First-principles data

Within HSE06, the orthorhombic Fe5Ir (010) surface (#65) (13.0 Å thick) is found to have a density of states within about 0.2 eV of the Fermi level of 0.318 states/eV per atom, a spin polarisation near the Fermi level of -18.63 % and a largest spin moment on one atom of 3.457 μB.
Within PBEsol+D3(BJ), the monoclinic InAlTe3 (010) surface (#9) (12.9 Å thick) is found to have an electron affinity of 4.14 eV.
the orthorhombic HfCoSi (001) surface (#62) (7.0 Å thick) was studied in r2SCAN, where its surface energy equals 2.85 J/m².
Within HSE06, P substituting for S in orthorhombic Cd3STe2 (#44) (1 in every 5 substituted) is found to have a calculated widest gap near the Fermi level of 1.350 eV and a calculated gap between filled and empty levels of 0.000 eV.
the rhombohedral NiCuAl3 (11-20) surface (#160) (6.9 Å thick) was studied in HISS, where its work function equals 4.28 eV.
Within mBEEF, As substituting for Al in hexagonal Ti2AlN (#194) (1 in every 8 substituted) is found to have a density of states within about 0.4 eV of the Fermi level of 0.415 states/eV per atom.
The (100) surface of MgCd2S3 (Cmc21) (18.4 Å film) was studied in PBEsol, where its electron affinity equals 4.31 eV.
As substituting for V in scheelite-type ScVO4 (I41/a) (1 in 8) was studied in HSE06, where its substitution energy equals 3.64 eV.
Within PBEsol, Ga substituting for Au in tetragonal CaPd2Au4 (#139) (1 in every 16 substituted) is found to have a density of states within about 0.4 eV of the Fermi level of 0.355 states/eV per atom.
A neutral Cd vacancy (next to 1 Se and 3 Te) in rhombohedral Cd3Hg2SeTe4 (#160) (relative to the pure elements, supercell of 40 atoms) was studied in HSE06 (remark: doubtful: it includes the strain energy of another functional's geometry), where its formation energy equals 3.35 eV.
A neutral W vacancy (site 3 of 3) in rhombohedral Ta2W3S9Se (#160) (relative to the pure elements, supercell of 45 atoms) was studied in optB88-vdW (remark: doubtful: it includes the strain energy of another functional's geometry), where its formation energy equals 5.35 eV.
Within r2SCAN, Mg substituting for Be (site 2 of 2) in Be2SnSiAs4 (I-4) (1 in 10) is found to have a lattice constant a of 5.521 Å, a lattice constant c of 11.02 Å, a mean distance from the doped site to its 4 nearest neighbours of 2.551 Å and a change in volume per atom of 2.123 %.
Within WC, a neutral Si vacancy in monoclinic MgZrSi2O7 (#5) (relative to the pure elements, supercell of 33 atoms) (remark: doubtful: it includes the strain energy of another functional's geometry) is found to have a formation energy of 15.21 eV.
Within LDA, monoclinic Sc4SbBi3 (#13) is found to have a density of states within about 0.4 eV of the Fermi level of 0.239 states/eV per atom.
the A-La2O3 (10-11) surface (11.8 Å thick) was studied in TASK, where its ionization potential equals 1.78 eV.
Within vdW-DF3-opt2, a 2D sheet of triclinic AgP2F12 (#2) (number of layers: 1) (remark: doubtful: it includes the strain energy of another functional's geometry) is found to have a formation energy of -2.26 eV per atom.
orthorhombic TaRuCoPt (#47) was studied in r²SCAN-L, where its density of states within about 0.4 eV of the Fermi level equals 0.718 states/eV per atom.
Within HSE06, the trigonal TlCrOsO6 (11-20) surface (#149) (7.6 Å thick) is found to have an electron affinity of 5.94 eV.
Within r2SCAN, the rhombohedral In2Al3P5 (11-20) surface (#160) (6.0 Å thick) is found to have a calculated smallest direct gap of 0.846 eV.
Within r²SCAN+SOC, the monoclinic MgPb4Se5 (100) surface (#12) (12.2 Å thick) (remark: doubtful: it includes the strain energy of another functional's geometry) is found to have a surface energy of 0.32 J/m².
Within r2SCAN, the rhombohedral Rh2Cu2Zn3 (0001) surface (#166) (6.0 Å thick) is found to have a density of states within about 0.2 eV of the Fermi level of 0.685 states/eV per atom.
The (100) surface of Sr2CdAs2 (Cmc21) (8.8 Å film) was studied in r2SCAN, where its electron affinity equals 3.08 eV.
Within PBEsol, monoclinic CuAg2TaSSe3 (#8) is found to have a hole mass (harmonic mean over directions) of 0.745 m_e, a shear modulus (Hill average) of 15.91 GPa, a Young's modulus (Hill average) of 40.72 GPa, a highest zone-centre vibration of the computed cell of 386.3 cm⁻¹, an energy of mixing from Ag3TaSSe3 and Cu3TaSSe3 in the R3m structure of -7.312 meV/atom and a Poisson's ratio (Hill average) of 0.280.
A sheet of BiSbSe2Te (R3m) (1 layer) was studied in HSE06@PBE, where its calculated band gap equals 1.35 eV. In experiments on bulk BiSbSe2Te (tetradymite solid solution, R-3m), the band gap is 0.3 eV (77 K, scanning tunneling spectroscopy).
A neutral Sr vacancy in Sr2LaSbO6 (P21/c) (40-atom cell) was studied in r²SCAN+rVV10, where its net spin moment of the cell equals 2 μB and its largest spin moment on one atom equals 0.246 μB.
Within HSE06, a neutral Hf-on-Zr antisite (site 2 of 2) in ScHfZr6 (P-6m2) (24-atom cell, from the pure elements) (remark: doubtful: it includes the strain energy of another functional's geometry) is found to have a formation energy of 0.02 eV.
tetragonal RuCo2PtAl4 (#123) was studied in PBEsol+DMFT, where its calculated band gap equals 0.00 eV.
Within r²SCAN+D3(BJ), a 2D sheet of tetragonal V3Te2 (#139) (number of layers: 1) is found to have a mean distance to the nearest neighbour of 2.660 Å, a height between the outermost atoms of 5.588 Å and a lattice constant a of 3.274 Å.
orthorhombic Cd12Hg4PS15 (#44) was studied in r2SCAN (remark: doubtful), where its largest spin moment on one atom equals 0.130 μB.
Within WC, rhombohedral Sc2Te3 (#148) is found to have a formation energy of -1.26 eV per atom.
the rhombohedral ZnSe (11-20) surface (#160) (4.0 Å thick) was studied in HISS, where its calculated band gap equals 3.94 eV. In the lab, bulk ZnSe (F-43m) shows a band gap of 2.6 eV (300 K).
A (11-20) slab of Rb4BeP2 (thickness ≈ 9 Å, indices referred to the ordered cell, Mg substituted for the outermost Be) was studied in HSE06, where its electron affinity equals 2.13 eV.